First-principles data

Within r2SCAN, Ag2Ir2O5 (P2/m) is found to have a V/N of 11.9 Å^3/atom.
Within r²SCAN+rVV10, Cu2Hg2SnSe5 (C2) is found to have a V/N of 25.2 Å^3/atom.
Within r2SCAN, Li1 N2 Tc1 (R3m, no. 160) is found to have a V/N of 9.1 Å^3/atom.
Within r2SCAN, spinel magnesium scandium sulfide is found to have a V/N of 21.6 Å^3/atom. Experimentally, it has a volume of 21.43 Å³/atom (diffraction).
Cu3 Mg3 Mn1 O8 (C2/m, no. 12) was studied in r²SCAN+rVV10, where its V/N equals 9.9 Å^3/atom.
Within HSE06, RaAc2O4 (Cmcm) is found to have a V/N of 20.4 Å^3/atom.
Within r²SCAN+rVV10, HfNbSe4 (P63/mmc) is found to have a V/N of 23.6 Å^3/atom.
Ba2PF (Pbca) was studied in r2SCAN, where its V/N equals 29.4 Å^3/atom.
Pd2AuGaO5 (Pm) was studied in r2SCAN, where its V/N equals 12.8 Å^3/atom.
Ir1 O6 Pt2 (Pnnm, no. 58) was studied in r2SCAN, where its V/N equals 10.7 Å^3/atom.
B4 C3 Re2 W3 (P3m1, no. 156) was studied in r2SCAN, where its V/N equals 9.8 Å^3/atom.
LaAuS (P4/nmm) was studied in r²SCAN+rVV10, where its V/N equals 23.5 Å^3/atom.